[DFT (PBE)] B2Al5P2As5 [R3m, no. 160]: directional harmonic mean hole mass ⟨1/m_h*⟩⁻¹ = 0.229 m₀
[PET-OMat-S (machine-learned potential)] MnFeAs [P4/nmm, no. 129]: volume = 13.6 Å³ per atom [experiment: volume 14.00 Å³/atom (diffraction)]
[DFT (PBE)] C5Si3 [P3m1]: density of states within about 0.2 eV of the Fermi energy = 0.175 states/eV per atom
[hybrid DFT (HSE06)] ScPO4 (scandium(III) phosphate) [I-4, no. 82]: calculated energy gap = 6.69 eV [experiment: ScPO4 (I41/amd): optical gap 7.5 eV (powder, exciton peak in VUV luminescence excitation spectrum)]
[PET-OMAD-S (machine-learned potential)] YScSi2O7 [C2, no. 5], +0.8% isotropic strain within the (100) plane: volume = 12.2 Å³ per atom
[PET-OMat-S (machine-learned potential)] BAl3As4 [Amm2, no. 38], atomic ordering with Imm2 symmetry: formation energy per atom = -0.22 eV atom⁻¹
[DFT (PBE)] zinc-blende GaAs [F-43m], at 4 GPa: unit cell dimension a = 5.662 angstrom, density = 5.293 g/cm3, average distance from each atom to its closest neighbor = 2.452 angstrom, mean bond length between the Ga site and its 4 nearest neighbours = 2.452 angstrom [experiment: GaAs (zinc-blende, F-43m) at ambient pressure: a = 5.64 Å; GaAs (zincblende, F-43m) at ambient pressure: density 5.32 g/cm³ (300 K)]
[r²SCAN+D3(BJ)] wurtzite GaP [P63mc]: volume = 20.3 Å³ per atom [experiment: GaP (F-43m): volume 20.24 Å³/atom (diffraction)]
[DFT (PBE)] InS, sheet, -1.6% uniaxial strain in its plane, at right angles to a shortest lattice vector: electron effective mass = 0.25 m₀
[HSE06@PBE] HgZnS2 [P6_3mc, no. 186], under +2.25% shear between [1-100] and [0001]: calculated energy gap = 1.40 eV
[DFT (r2SCAN)] WMoAl10 [P312, no. 149], at a pressure of 8 GPa: unit cell dimension a = 4.777 angstrom, lattice constant c = 8.691 angstrom, density = 5.314 g/cm3, average distance from each atom to its closest neighbor = 2.691 angstrom, shortest W–neighbor distance in the first coordination shell = 2.692 angstrom, maximum first-shell W–neighbour separation r_max = 2.758 angstrom
[rVV10] 2H-tungsten(IV) sulfide [P6_3/mmc, no. 194]: G_VRH = 39.03 GPa, E_Hill = 96.24 GPa, elastic tensor component C11 = 226.6 GPa, elastic tensor component C12 = 53.18 GPa, elastic tensor component C13 = 12.89 GPa [experiment: WS2 (P63/mmc): Young's modulus 302.4 GPa (monolayer)]
[DFT (PBE)] Ru5Co4Ni [P4/mmm, no. 123]: total magnetic moment per atom = 0.66 Bohr magnetons per atom
[DFT (PBE)] K4NiBi2 [C222_1, no. 20]: formation energy per atom = -0.17 eV atom⁻¹
[PW91] NaCd [Pmmn, no. 59]: volume = 25.4 Å³ per atom
[PBE0] HgZnSe2 [P3m1, no. 156]: calculated energy gap = 1.51 eV